Computed values

formula & symmetry & case & experiment & functional & remark & result \\
\hline
AlW & I4$_1$/amd, no. 141 & - & - & r2SCAN & - & electronic DOS in a window of about ±0.2 eV centered on the Fermi energy 0.415 states/eV per atom \\
Al$_4$PtRu$_3$ & R-3m, no. 166 & - & - & vdW-DF-cx & - & electronic DOS in a window of about ±0.2 eV centered on the Fermi energy 0.372 states/eV per atom \\
C$_7$H$_6$N$_4$S & P-1, no. 2 & at 0.5 GPa & - & r2SCAN+D3(BJ) & - & frequency of the lowest Γ-point optical mode (negative values denote imaginary frequencies) 53.74 cm^-1 \\
Li$_7$Pt & Fm-3m, no. 225 & +1% biaxial strain in the (001) plane & - & PBEsol & - & volume per atom 15.2 Å3/atom \\
CO2 & Pnma & - & - & LDA & - & orientationally averaged effective hole mass (harmonic average) 4.197 m₀ \\
C$_{20}$H$_{10}$N$_4$S$_2$ & P-1, no. 2 & at 3 GPa & - & r2SCAN+D3(BJ) & - & calculated bandgap energy 0.58 eV \\
InTeBr & C2/m, no. 12 & - & InTeBr (P21/c): volume = 34.31 Å³/atom (diffraction) & r2SCAN+D3(BJ) & - & volume per atom 32.8 Å3/atom \\
LiKRbAs & P2$_1$/m, no. 11 & - & - & PBEsol & - & formation energy from the elements -0.43 eV per atom \\
Sr2LuInTe4 & P2/m & - & - & PBEsol & - & frequency of the lowest Γ-point optical mode (negative values denote imaginary frequencies) 38.86 cm^-1 \\
CdI2-type silicon(IV) sulfide & - & at 4 GPa & - & r2SCAN-L & - & average electron effective mass 0.37 m₀ \\
Ba3Ta2CrO9 & P-3m1 & +2% uniaxial strain along [0001], other dimensions held & - & r2SCAN & - & magnetic moment 0.13 μ_B/atom \\
Fe$_2$B$_3$ & Cmcm, no. 63 & - & - & PBEsol & - & magnetic moment 0.42 μ_B/atom \\
W4CoAl3 & Cm & - & - & r2SCAN & - & mass per unit volume 12.26 g cm⁻³; nearest-neighbor distance averaged over all atoms 2.625 Å; lattice parameter a 9.549 Å; lattice constant b 3.215 Å; lattice parameter c 8.630 Å; lattice angle β of the conventional cell 116.5 degrees \\
Cu$_2$Gd & Imma, no. 74 & -1.5% biaxial strain in the (001) plane & - & PBEsol & - & magnetic moment 2.39 μ_B/atom \\
C14H10N4 & P-1 & - & - & LDA & - & calculated direct gap E$_g$,dir 2.114 eV \\
C$_4$MnNS$_5$ & C2/c, no. 15 & at 4 GPa & - & r2SCAN+rVV10 & - & calculated direct gap E$_g$,dir 1.154 eV \\
CuAuK$_4$AsP & Cm, no. 8 & at 1 GPa & - & r2SCAN & - & volume per atom 26.6 Å3/atom \\
GaIn$_4$PAs$_4$ & Imm2, no. 44 & - & - & r2SCAN & - & G$_{Hill}$ 32.61 GPa; Young's modulus (Voigt–Reuss–Hill average) 83.13 GPa; isotropic Poisson ratio (VRH) 0.275; empirical Vickers hardness estimate 4.925 GPa; longitudinal acoustic velocity (polycrystalline average) 4.433 km s⁻¹ \\
W$_2$NbS$_3$Se$_3$ & P3m1, no. 156 & - & - & GFN1-xTB (tight binding) & doubtful: it relaxed to a cell whose proportions differ from the given one's by over 8% & electronic DOS in a window of about ±0.2 eV centered on the Fermi energy 0.498 states/eV per atom \\
manganese monoboride (MnB) & I4$_1$/amd, no. 141 & - & MnB (Pnma): saturation moment per atom = 0.92 μB (10 K, vibrating sample magnetometry) & optPBE-vdW & - & magnetic moment 0.84 μ_B/atom \\
AuV & P4/mmm, no. 123 & - & - & PBEsol & not the ground state; doubtful & formation energy from the elements 0.04 eV per atom \\
Ti2PSn & P63/mmc & - & - & r2SCAN & - & formation energy from the elements -0.86 eV per atom \\
Ti2Pt3S3Se7 & P3m1 & at 3 GPa & - & HSE06+D3(BJ) & - & calculated bandgap energy 0.00 eV \\
PtRuBaO$_6$ & P-31c, no. 163 & - & - & SevenNet-l3i5 (machine-learned potential) & - & polycrystalline shear wave velocity 2.244 km s⁻¹; Debye temperature derived from elastic moduli 300.5 K \\